Computed values

| Compound | Symmetry | System | Theory | Remark | Result | lab value |
|---|---|---|---|---|---|---|
| TiCrNbN3 | Imm2 | P = 16 GPa | GGA-PBEsol | - | lattice constant a 2.949 Å; lattice constant b 4.174 Å; lattice constant c 8.774 Å; density 7.220 g/cm³; mean distance to the nearest neighbour 2.035 Å; mean distance from the Ti site to its 6 nearest neighbours 2.071 Å | - |
| Mg6S3Se2Te | P4/mmm | - | SevenNet-l3i5 (machine-learned potential) | - | elastic constant C44 36.79 GPa | - |
| CdZnSeO | I212121 | - | GGA-PBEsol | - | formation energy -0.9 eV per atom | - |
| HfZr2N3 | P-3m1 | - | GGA-PBEsol | - | density of states within about 0.2 eV of the Fermi level 0.301 states/eV per atom; shear modulus (Hill average) 165.8 GPa; Young's modulus (Hill average) 414.3 GPa; elastic constant C11 485.4 GPa; elastic constant C12 151.5 GPa; elastic constant C13 191.4 GPa | - |
| Hf4CN3 | Cmmm | - | LDA | - | density of states within about 0.2 eV of the Fermi level 0.247 states/eV per atom | - |
| SrS | Fm-3m | on the lattice of SrSe | GGA-PBE | without LO-TO splitting | highest zone-center phonon 127 cm⁻¹ | unstrained SrS (NaCl type, Fm-3m): zone-centre TO phonon 194 cm⁻¹ |
| CdTiO2Te | P4/mmm | - | MACE-MPA-0 (machine-learned potential) | - | bulk modulus 93 GPa | - |
| HfSnNO | R3m | - | GGA-PBEsol | - | volume 16 Å³ per atom | - |
| 2H-YCuO2 | P63/mmc | at 9 GPa | GGA-PBE | - | lattice constant a 3.450 Å; lattice constant c 11.33 Å; density 5.247 g/cm³; mean distance to the nearest neighbour 1.913 Å; shortest distance from O to its first shell of neighbours 1.803 Å; longest distance from O to its first shell of neighbours 1.803 Å | YCuO2 (P63/mmc) at ambient pressure: a = 3.522, c = 11.42 Å (powder) |
| β-tin(II) selenide | - | (010) in-plane biaxial strain of -1.5% | rev-vdW-DF2 | - | longest distance from Sn to its first shell of neighbours 2.983 Å; strain normal to the (010) plane 0.445 % | - |
| SrYNi2O5 | P4/mmm | - | PBE+U | - | volume 12 Å³ per atom | - |
| Ta4AlC3 | P63/mmc | (0001) in-plane biaxial strain of -1.2% | GGA-PBE | - | density of states within about 0.4 eV of the Fermi level 0.301 states/eV per atom | - |
| manganese monoarsenide (MnAs) | P63/mmc | - | LDA | - | calculated band gap 0.0 eV | band gap 0 eV (metallic, no gap) |
| Nb3Mo3PtAl | Pmm2 | (100) in-plane biaxial strain of -2.25% | GGA-PBEsol | - | lattice constant a 5.083 Å; lattice constant b 4.931 Å; lattice constant c 4.930 Å; density 10.60 g/cm³; mean distance to the nearest neighbour 2.540 Å; shortest distance from Nb to its first shell of neighbours 2.433 Å | - |
| Ni4GeSi3 | R3 | (0001) in-plane biaxial strain of -3% | GGA-PBE | doubtful | density of states within about 0.2 eV of the Fermi level 0.404 states/eV per atom | - |
| NbMoPt4Si6 | Pm | -0.5% uniaxial strain along [010] | GGA-PBEsol | - | volume 15 Å³ per atom | - |
| Ag3SnP7 | P21/m | (001) in-plane biaxial strain of +2% | PET-MAD-S 1.6 (machine-learned potential) | - | volume 21 Å³ per atom | unstrained Ag3SnP7 (P21/m): volume 19.82 Å³/atom (diffraction) |
| Mg3ZnO4 | Pm-3m | -1.2% strain applied along the [111] axis | GGA-PBEsol | - | calculated smallest direct gap 3.343 eV | - |
| GeSiO4 | P63 | P = 6 GPa | WC | - | hole mass (harmonic mean over directions) 1.974 m_e | - |
| Ag5NiSn2 | Pmm2 | +2.4% strain applied along the [001] axis | LDA | - | density of states within about 0.2 eV of the Fermi level 0.328 states/eV per atom; uniaxial stress, positive in tension 1.882 GPa | - |
| Fe3Si | Fm-3m | - | GGA-PBE | - | density of states within about 0.2 eV of the Fermi level 0.700 states/eV per atom; mean Fermi velocity 2.833 10⁵ m/s; spin polarisation near the Fermi level -20.57 %; largest spin moment on one atom 2.582 μB | ordered moment 2.4 μB (for Fe) |
| Si3C | P-4m2 | - | MACE-MPA-0 (machine-learned potential) | doubtful: it relaxed to a cell whose proportions differ from the given one's by over 8% | volume 14 Å³ per atom | - |
| SnAl2 | P6222 | - | GGA-PBEsol | without LO-TO splitting | highest zone-center phonon 212 cm⁻¹ | - |
| bismuth chromite (BiCrO3) | R32 | -1% strain applied along the [0001] axis | PBE+U | - | magnetic moment 0.6 μB per atom | unstrained BiCrO3 (C2/c): saturation moment per atom 0.01 μB (in a saturating field, approximate weak net moment of antiferromagnet, below 120 K) |